trigonal molybdenum sulfide selenide [No. 164], ε_biax = +3.6% in the (0001) plane | GFN1-xTB (tight binding) (remark: doubtful: it relaxed to a cell whose proportions differ from the given one's by over 8%) | energy relative to the unstrained cell 24.60 meV/atom | mean in-plane stress, positive in tension 5.406 GPa
tetragonal ordered Zr0.5Ti0.5O2 [No. 119], ε_biax = +2% in the (001) plane | DFT (r2SCAN) (remark: without LO-TO splitting) | highest zone-center phonon 620 cm⁻¹; vs measured: unstrained Zr0.5Ti0.5O2 (alloy, Pbcn): highest zone-centre phonon 799 cm⁻¹ (Raman spectroscopy)
orthorhombic TiSi3O8 [No. 65] | hybrid DFT (HSE06) | calculated smallest direct gap 3.567 eV
orthorhombic Al3As2Sb [No. 44] | PET-MAD-S 1.6+D3(BJ) (machine-learned potential) | formation energy -0.45 eV per atom
tetragonal ordered Mg0.75Zn0.25O [No. 123] | DFT (r2SCAN) | volume 9.4 Å³ per atom
1T-HfS2 [P-3m1] | vdW-DF2 | volume 24.4 Å³ per atom
ZrNb5CN5 [P3m1], +3% uniaxial strain along [11-20] | PET-OMat-S (machine-learned potential) | energy relative to the unstrained cell 12.11 meV/atom | uniaxial stress, positive in tension 11.71 GPa
GeHf2N4 [P21/m] | PET-OMat-S (machine-learned potential) | volume 14.9 Å³ per atom
trigonal ScBN2 [No. 156] | hybrid DFT (HSE06) | calculated band gap 3.28 eV
monoclinic MgZn5O6 [No. 8], ε_biax = +1.6% in the (001) plane | vdW-DF-cx | hole mass (harmonic mean over directions) 0.615 m_e | energy relative to the unstrained cell 3.236 meV/atom | mean in-plane stress, positive in tension 2.844 GPa
CoCu [P-6m2] | MEAM (force field) | bulk modulus 197 GPa
orthorhombic CoAg3 [No. 65] | vdW-DF-C09 | magnetic moment 0.41 μB per atom